At the r²SCAN level, CsIrSn4 [I4/mcm, #140] shows an average volume per atom of 32.2 Å3/atom. At the PBE level, Sc2TiAlGe [P4mm] shows an average volume per atom of 19.0 Å3/atom. At the r²SCAN level, SrYNiGe3 [Cmmm] shows an average volume per atom of 21.4 Å3/atom. According to r2SCAN+rVV10, V2SeS [P-6m2, #187] has an average volume per atom of 16.9 Å3/atom. According to r²SCAN, HgAl(CO3)2 [R-3, #148] has an average volume per atom of 11.4 Å3/atom. According to r²SCAN, K2Cu3GaTe4 [C222, #21] has an average volume per atom of 26.9 Å3/atom. According to PBE, Re3Pt [P6_3/mmc, #194] has an average volume per atom of 14.9 Å3/atom. According to r²SCAN, Y2Mn2Co15 [R-3m, #166] has an average volume per atom of 12.9 Å3/atom. According to r²SCAN, Na2Li5Cu2Cl11 [P-1, #2] has an average volume per atom of 20.7 Å3/atom. According to r2SCAN+U+rVV10, KFeCl4 [C2] has an average volume per atom of 27.5 Å3/atom. Experimentally, KFeCl4 (P21) has a volume of 29.37 Å³/atom (293 K, diffraction). According to PBE, CsNbCl3 [P6_3/mmc, #194] has an average volume per atom of 31.9 Å3/atom. At the r2SCAN+rVV10 level, Ba2AsI2 [C2/m, #12] shows an average volume per atom of 42.5 Å3/atom.